First-principles data

Within GGA-PBEsol, orthorhombic Li1 Na3 S4 Zn2 in Imm2 (uniaxially strained by +0.8% along [100]) is found to have a conduction-band effective mass of 0.22 mₑ.
Li2TiTeO6 in R3 was studied in MACE-MPA-0+D3(BJ) (machine-learned potential), where its lowest optical phonon frequency at Γ (imaginary shown as negative) equals 194.6 cm-1.
Within DFT-LDA, GeTe in F-43m is found to have a cell volume per atom of 36 Å³ per atom. When GeTe (Fm-3m) is measured, the volume is 26.81 Å³/atom (diffraction).
Within PET-MAD-S 1.6 (machine-learned potential), Al2S3 in R-3c (remark: without LO-TO splitting) is found to have an ω_max(Γ) of 426 cm-1.